Simulation summary

HSE06 hybrid DFT gives LaTlOF2 in P4/nmm a calculated band gap E_g of 3.27 eV.
r2SCAN meta-GGA gives lanthanum nitride in Cmcm a calculated band gap E_g of 0.66 eV.
HSE06 hybrid DFT gives InCsI2 in R-3m a calculated band gap E_g of 3.09 eV.
evGW0 predicts that Ba(BrO3)2·H2O in C2/c has a calculated band gap E_g of 8.08 eV.
r2SCAN meta-GGA gives BaTh3Cu2Ge4 in R-3m a calculated band gap E_g of 0.00 eV.
r2SCAN+rVV10 predicts that ordered Hg0.5Zn0.5Se0.5S0.5 in P3m1 has a calculated band gap E_g of 0.64 eV.
HSE06 hybrid DFT gives zinc phosphorus trisulfide in C2/m a calculated band gap E_g of 3.11 eV. As measured, it has an optical gap of 3.4 eV.
HSE06 hybrid DFT predicts that sodium yttrium sulfide in R-3m has a calculated band gap E_g of 3.23 eV. When NaYS2 (R-3m) is measured, the band gap is 4.01 eV (doped, band edge in photoluminescence excitation).
GW (G0W0@r2SCAN) gives SrAgSF in P4/nmm a calculated band gap E_g of 2.66 eV.
r2SCAN+rVV10 predicts that InZnIO6 in P312 has a calculated band gap E_g of 1.14 eV.
r2SCAN meta-GGA predicts that Mg2BeF6 in P-31m has a calculated band gap E_g of 8.33 eV.
HSE06 hybrid DFT gives Sn2SrBr6 in C2/m a calculated band gap E_g of 3.48 eV.
HSE06 hybrid DFT gives barium thorate in Pnma a calculated band gap E_g of 5.56 eV.
DD-r2SCANH gives silicon disulfide in C2 a calculated band gap E_g of 4.44 eV.
r2SCAN+rVV10 gives Pb2CdCl2F4 in I4/mmm a calculated band gap E_g of 2.97 eV.
DD-r2SCANH with spin-orbit coupling predicts that Rb2B2As2O7 in R-3m has a calculated band gap E_g of 7.11 eV.